First-principles data

Compound  Space group  Theory  Calculated E_gap [eV]  lab value
CaO2  Immm  hybrid DFT (HSE06)  4.13  -
NaBaP3O6N3H3  C2/m  DFT (r2SCAN)  5.56  -
LaNi4B4  P42/n  DFT (r2SCAN)  0.00  -
Ba2Cu(BO3)2  C2/m  hybrid DFT (HSE06)  3.87  -
antimonselite (Sb2Se3)  -  hybrid DFT (HSE06)  0.76  band gap 1.2 eV (orthorhombic, 0 K, approximate)
Ti2PtGe2  C2/m  hybrid DFT (HSE06)  0.00  -
Tl2MoO4  C2  hybrid DFT (HSE06)  4.13  -
Fr2P2S6  Immm  hybrid DFT (HSE06)  2.98  -
Sr4Pt9Al13  P-6m2  DFT (r2SCAN)  0.00  -
Ni2TeS  I-42d  hybrid DFT (HSE06)  0.00  -
Cu2PuBr8  C2/m  r2SCAN+U+rVV10  0.61  -
Lu2MnO2Se2  P-4m2  hybrid DFT (HSE06)  2.79  -
Yb3AuO6  P-1  hybrid DFT (HSE06)  3.54  -
CeCuH4  Ama2  DFT (r2SCAN)  0.00  -
Tl3MnIn3Br8  R-3m  hybrid DFT (HSE06)  2.36  -
Be2Am2SiO7  P-421m  hybrid DFT (HSE06)  3.26  -
Na2CaCdAs2  Pmc21  hybrid DFT (HSE06)  0.84  -
Cs3NaPb2F9  P-3m1  DFT (r2SCAN)  0.00  -
ReCoB  Pnma  DFT (r2SCAN)  0.00  -
Y2ZrSe5  Pnma  hybrid DFT (HSE06)  1.63  -
AgNiPuO6  P-31c  r2SCAN+U  0.00  -
CdAl2Te3Se  P1  hybrid DFT (HSE06)  2.57  -
perovskite LaWN3  -  GW (G0W0 from r2SCAN)  1.95  band gap 1.2 eV (powder)
Ba6ZnIn5  Cmmm  DFT (r2SCAN)  0.00  -
C18H6Mn3O12  P21/c  hybrid DFT (HSE06)  3.09  -
Na3PdCr2S6  C2/m  hybrid DFT (HSE06)  0.98  -
CaS2  I4/mcm  hybrid DFT (HSE06)  2.13  -
K3MgIn3Cl8  R-3m  hybrid DFT (HSE06)  4.03  -
MgZrSe3  P21/m  hybrid DFT (HSE06)  1.18  -
PbFeF5  C2/c  hybrid DFT (HSE06)  3.92  -
parapierrotite (TlSb5S8)  -  r2SCAN+rVV10  1.75  -
MnPdZn2  I4/mmm  DFT (r2SCAN)  0.00  -